Computed values

AcRhH6 (R-3m), -2% biaxial strain in the (0001) plane by PBEsol+SOC -> volume 9.4 Å³ per atom
NbPt2 (Immm) by SOGGA11 -> volume 15.7 Å³ per atom; vs experiment: volume 15.60 Å³/atom (diffraction)
HfGe3Si2N8 (R3m) by GGA-PBEsol -> volume 10.0 Å³ per atom
KLiGeCl6 (F-43m) by r²SCAN+rVV10 -> volume 24.0 Å³ per atom